First-principles data

MgSn₄Te₅ (C2/m), neutral tin-site vacancy (VSn) (site 1 of 2), vs. pure elements, 30 atoms/cell; vdW-DF (remark: doubtful: it includes the strain energy of another functional's geometry); defect formation enthalpy ΔHf 0.5 eV
InAl₄P₄As (Imm2), neutral aluminum-site vacancy (VAl) (site 2 of 4), 30-atom simulation cell; r2SCAN+D3(BJ) (remark: doubtful: the moment doesn't fit the electron count, so bands are partly filled on this k-mesh); net μ_spin per cell 2.29 Bohr magnetons; largest atomic spin magnetic moment 0.354 Bohr magnetons
MoWTe₄ (Pmn2₁); OFR2 (remark: doubtful: it includes the strain energy of another functional's geometry); mixing enthalpy with respect to P21/m MoTe₂ and P21/m WTe₂ -0.332 meV atom⁻¹
Ti₃Se₄ (P6₃/m), substitutional gallium on the titanium site (GaTi), 16.7% Ga-doped; PBEsol; DOS near EF (about ±0.4 eV) 0.645 states/eV per atom
kappa-phase Zr₉Mo₄O₃, substitutional hafnium on the zirconium site (HfZr) (14-fold site), 1 out of 18; r²SCAN; a 8.650 angstrom; lattice parameter c 8.479 angstrom; mean dopant–neighbour distance over the 2 closest atoms 2.209 angstrom; relative change in mean atomic volume -0.209 %
Ba₂HgAsP (Cmc2₁); TPSS (remark: doubtful: it includes the strain energy of another functional's geometry); mixing enthalpy with respect to Cmc21 Ba₂HgAs₂ and Cmc21 Ba₂HgP₂ -4.914 meV atom⁻¹
Ga2TeSe (P3m1), sheet, 3 layers; PBE0@PBE; calculated energy band gap 1.9 eV; vs experiment: GaTe0.5Se0.5 (alloy, monoclinic, C2/m): band gap = 1.8 eV (nanostructure, photoluminescence)
Ti₂Ni₃Cu₃ (R32), (101̄0) slab, 5.9 Å thick film; HSE06 (remark: doubtful: it includes the strain energy of another functional's geometry); specific surface energy 2.2 J m-2
Au₅Cu (P6̄2m), neutral oxygen at an interstitial site (Oᵢ), 36-atom simulation cell; N12 (remark: doubtful); DOS near EF (about ±0.4 eV) 0.326 states/eV per atom
CuCo₂Te₄ (I4₁/amd), neutral native copper interstitial (Cuᵢ), 28-atom simulation cell; rev-vdW-DF2; DOS near EF (about ±0.4 eV) 0.462 states/eV per atom
AuTlS2 (P4/mbm), (100) surface, 11.1 Å film; r²SCAN; specific surface energy 0.2 J m-2
Mg₂ScSn (P4/mmm), neutral tin-site vacancy (VSn), vs. pure elements, 32 atoms/cell; PBEsol; defect formation enthalpy ΔHf 3.1 eV
Sr₃Ag₂ (R3̄), substitutional barium on the strontium site (BaSr) (14-fold site), 5.56% Ba-doped; mBEEF; DOS near EF (about ±0.4 eV) 0.744 states/eV per atom
Pd7CuAs2 (I4/mmm), (100) surface, 7.9 Å film; HSE06 (remark: doubtful: it includes the strain energy of another functional's geometry); specific surface energy 1.1 J m-2
Ta₃V₂C₅ (C2/m), (100) slab, 8.9 Å thick film; r²SCAN; specific surface energy 3.3 J m-2
TaCoNiAl (F4̄3m); SevenNet-l3i5 (machine-learned potential); formation energy -0.5 eV/atom
InGa₃Al₂P₆ (C2), neutral native indium interstitial (Inᵢ), vs. pure elements, 36 atoms/cell; r²SCAN; defect formation enthalpy ΔHf 4.4 eV
kesterite Cu₂ZnSnSe₄, substitutional cobalt on the copper site (CoCu) (site 1 of 2), 1 out of 8; HISS (remark: doubtful: the moment doesn't fit the electron count, so bands are partly filled on this k-mesh); calculated widest gap in the density of states around EF 1.240 eV; calculated energy gap between occupied and unoccupied states 0.000 eV; net μ_spin per cell 2.75 Bohr magnetons; largest atomic spin magnetic moment 2.638 Bohr magnetons; vs experiment: undoped Cu2ZnSnSe4 (tetragonal (kesterite or stannite), I-4): band gap = 0.93 eV (300 K, spectroscopic ellipsometry)
SnGe₄Se₂Te₃ (R3m), (112̄0) slab, 6.2 Å thick film; HSE12 (remark: doubtful: the cell's symmetry or starting geometry may have kept it from a lower structure); calculated lowest direct bandgap 1.356 eV
CuPS3 (P42/mnm), Pt substituting for Cu, 25% Pt; r2SCAN+D3(BJ)-ATM; net μ_spin per cell 1 Bohr magnetons; largest atomic spin magnetic moment 0.358 Bohr magnetons
Co₄NiCu₂ (R3m), (112̄0) slab, 4.9 Å thick film; MACE-MPA-0 (machine-learned potential); specific surface energy 2.2 J m-2
Pd₂In₃ (P3̄m1), substitutional niobium on the palladium site (NbPd), 16.7% Nb-doped; PBEsol; DOS near EF (about ±0.4 eV) 0.456 states/eV per atom
CaIn2O4 (Cmcm), N substituting for O (next to 2 Ca and 3 In), 1 in 16; AM05 (remark: doubtful); calculated widest gap in the density of states around EF 0.721 eV; vs experiment: undoped CaIn2O4 (orthorhombic, Pnma): band gap = 3.88 eV (powder, diffuse reflectance)
Ag₃Cu₂ (R3̄m), substitutional iron on the copper site (FeCu) (next to 3 Ag and 9 Cu), 1 out of 16; r²SCAN; a 2.809 angstrom; lattice parameter c 66.52 angstrom; mean dopant–neighbour distance over the 12 closest atoms 2.715 angstrom; relative change in mean atomic volume 0.297 %